| crystal | symmetry | system | functional | volume [Å³ per atom] | measured |
|---|---|---|---|---|---|
| Hf2ZrTiO8 (hafnium zirconium titanium oxide) | I-42m, no. 121 | - | SevenNet-l3i5+D3(BJ) (machine-learned potential) | 11.0 | - |
| L12 TiZn3 | Pm-3m, no. 221 | - | DFT-r2SCAN | 14.6 | volume 15.20 Å³/atom (diffraction) |
| KHAs2O6 | P2_1/c, no. 14 | - | DFT-PBE | 14.2 | volume 13.29 Å³/atom (293 K, diffraction) |
| hexagonal nickel selenide | P6_3/mmc, no. 194 | at 7.5 gigapascals | DFT-r2SCAN | 14.4 | NiSe (P63/mmc) at ambient pressure: volume 15.55 Å³/atom (diffraction) |
| CaAgGe (calcium silver germanide) | P-62m, no. 189 | (0001) in-plane biaxial strain of +1.5% | DFT-r2SCAN | 21.8 | - |
| intermetallic CuAl | R-3m, no. 166 | - | DFT (LDA) | 12.9 | CuAl (C2/m): volume 14.03 Å³/atom (diffraction) |
| CdZn2O3 | Cmc21 | - | DFT-PBE | 13.8 | - |
| Ga2Al2B3As7 | I-4m2, no. 119 | at 10 gigapascals | PET-OMat-S (machine-learned potential) | 17.4 | - |